Formula, Space group, Method, Volume [Å³/atom], measured
LaCo2H6, "Cmmm, No. 65", r2SCAN meta-GGA, 9, -
Sr3Cu4Ge4, "Immm, No. 71", r2SCAN meta-GGA, 21, -
Tl2BaTe2, "R-3m, No. 166", r²SCAN+rVV10, 38, -
Cr23C6-type Co23B6, -, r2SCAN meta-GGA, 10, volume 9.87 Å³/atom (diffraction)